First-principles data

We ran r²SCAN on the (11-20) face of trigonal MnCo₃Ge₂ [P-3m1, no. 164] and found that its vacuum work function is 4.6 eV.

When monoclinic La₂FeGaO₆ [P2₁/c, no. 14] is calculated with r²SCAN+U, the maximum on-site magnetic moment is 3.99 μB, the saturation magnetic polarisation J_s is 0.00 T and the energy advantage of parallel spin alignment over the best alternative arrangement is -21 meV per magnetic atom.

When Ca6GeO8 [Fm-3m] is calculated with HSE, the calculated E_g^dir is 4.38 eV and the calculated band gap in the presence of spin-orbit coupling is 4.36 eV.

When monoclinic PbCu₂O₂ [C2/c, no. 15] is calculated with HSE, the calculated E_g^dir is 1.67 eV. Experiment gives it a band gap of 1.7 eV (powder, optical measurement).

We ran r²SCAN+rVV10 on the (210) face of V-phase Sc₂AlSi₂ and found that its surface energy is 1.6 J m-2.

When BaCu2As2 [I4/mmm] is calculated with r²SCAN+rVV10, from the Fermi surface, the average unscreened plasma frequency is 4.23 eV.

We ran HSE on tetragonal Ba₅Sb₃O [I4/mcm, no. 140] and found that its calculated E_g^dir is 0.59 eV.

When La2ZnIrO6 [P21/c] is calculated with r²SCAN (remark: the magnetic order is undecided), the maximum on-site magnetic moment is 0.46 μB, the saturation magnetic polarisation J_s is 0.09 T and the energy advantage of parallel spin alignment over the best alternative arrangement is 1 meV per magnetic atom. Measurements on it find an ordered moment of 0.87 μB (monoclinic double perovskite, for Ir, 1.8 K, neutron powder diffraction).

When monoclinic GaAlS₃ [Cc, no. 9] is calculated with a thermal average over PBEsol's bands (fitted to HSE06's), the conduction-band conductivity mass m*_σ based on HSE06 band energies is 0.380 m_0.

We ran Boltzmann equation in PET-OMat, on a structure that the potential relaxed and DFT didn't, with Ga's mass set to 50.9 on monoclinic Ni₂Ga₂Ti₂O₉ [Cc, no. 9] (temperature: 300, mass of: Ga, mass: 50.9) and found that its MLIP-BTE ⟨κ_l⟩ at room temperature with one element assigned a different mass is 5.56 W m⁻¹ K⁻¹, its κ_L along the highest-κ_L direction with one element's mass modified (BTE, MLIP, 300 K) is 5.91 W m⁻¹ K⁻¹, its smallest eigenvalue of κ_lat (MLIP, phonon BTE, T = 300 K, one element's mass altered) is 5.27 W m⁻¹ K⁻¹, its lattice thermal conductivity anisotropy ratio κ_max/κ_min at room temperature (BTE, machine-learned potential, one element's mass changed) is 1.12, its MLIP-BTE mean phonon thermal conductivity κ_ph at room temperature with no isotopic disorder and the atomic mass of one element replaced is 5.58 W m⁻¹ K⁻¹ and its mean relative phonon linewidth at room temperature (BTE, machine-learning potential, one element's mass changed) is 2.35 %.

We ran r²SCAN on monoclinic CuMnO₂ [C2/m, no. 12] (remark: without LO-TO splitting) and found that its highest optical phonon frequency at Γ is 683 cm^-1. When it is measured, the highest zone-centre phonon is 688.7 cm⁻¹ (powder, Raman scattering).

We ran r²SCAN+rVV10 on cubic ZnIn₅S₈ [F-43m, no. 216] and found that its bulk modulus B_0 is 73 GPa.

When the (110) face of cubic Y₄RuCd [F-43m, no. 216] is calculated with r²SCAN, the surface energy is 1.1 J m-2.

We ran r²SCANh on PbSb2O6-type CaSb2O6 [P-31m] and found that its calculated E_g^dir is 5.04 eV, its calculated band gap in the presence of spin-orbit coupling is 4.69 eV, its volumetric mass density is 5.28 g/cm³ and its signed distance to the hull of all other phases (positive above) is -77 meV/atom. Experimentally, CaSb2O6 (P-31m) has a band gap of 3.6 eV (layered structure).

When Sc2SbTe [P63/mmc] is calculated with r²SCAN, the spectral bandwidth of optical hyperbolicity is 0.25 eV, the CIELAB chroma is 4, the CIE L* is 65, the a* (CIE 1976 L*a*b*) is 2, the b* is -3 and the minimum principal-axis plasma energy ħω_p,min is 2.12 eV.

When the (13-1) face of monoclinic Hg₈In [C2/m, no. 12] is calculated with r²SCAN+rVV10, the vacuum work function is 4.4 eV.

When LaRhSn [P-62m] is calculated with r²SCAN+rVV10, the magnetic moment is 0.0 μ_B/atom.

When L10 FeNi [P4/mmm, no. 123] is calculated with r²SCAN, the ΔE_f is -0.1 eV per atom.

When monoclinic Cu₂CdSnSeS₃ [Cm, no. 8] is calculated with r²SCAN, the ΔE_f is -0.5 eV per atom.

We ran Boltzmann equation in r²SCAN, with Sc's mass set to 160 on rhombohedral RbScO₂ [R-3m, no. 166] (temperature: 300, mass of: Sc, mass: 160.0) and found that its average lattice thermal conductivity at room temperature (BTE, r2SCAN) with the atomic mass of one element changed is 8.95 W m⁻¹ K⁻¹, its maximum directional κ_L at room temperature from the r2SCAN phonon Boltzmann transport equation with one element's mass modified is 10.53 W m⁻¹ K⁻¹, its r2SCAN BTE phonon thermal conductivity κ_ph in the direction of poorest heat conduction at room temperature, with one element assigned a different mass is 5.80 W m⁻¹ K⁻¹, its κ_lat anisotropy ratio (max/min) at room temperature from the r2SCAN phonon BTE with mass substitution on a single element is 1.81, its isotopically pure average lattice thermal conductivity at room temperature (r2SCAN, BTE, one element's mass changed) is 9.01 W m⁻¹ K⁻¹ and its r²SCAN BTE mode-averaged phonon linewidth normalized by frequency at room temperature with mass substitution on one element is 2.26 %.

When monoclinic BaIn₄Se₇ [Pc, no. 7] is calculated with HSE, the calculated band gap is 2.1 eV.

We ran HSE on MnAl₂O₄ spinel [Fd-3m, no. 227] and found that its calculated E_g^dir is 4.59 eV.

We ran r²SCAN on the (02-21) face of trigonal Ni₂ZnSi₂ [P-3m1, no. 164] (spin-unpolarized) and found that its surface energy is 1.5 J m-2.

When monoclinic Pb₂VO₂(SeO₃)₂Cl [P2₁, no. 4] is calculated with HSE, the calculated E_g^dir is 2.50 eV.